Computed values

monoclinic NbTaLiNaO6 [C2], biaxially strained by +2% in the (100) plane | DFT-PBE | calculated Eg (direct): 3.911 eV
alpha-tungsten silicide | PET-OMat-S (machine-learned potential) (remark: without LO-TO splitting) | highest-frequency Γ mode without LO–TO splitting: 435 1/cm [experiment: WSi2 (I4/mmm): highest zone-centre phonon = 450 cm⁻¹ (film, Raman scattering)]